C9H7ClN2S2 (P21): theory against experiment

Volume. Calculations give 11.89 Å³/atom with r2SCAN+rVV10. In the lab it is 12.81 Å³/atom (298 K, diffraction).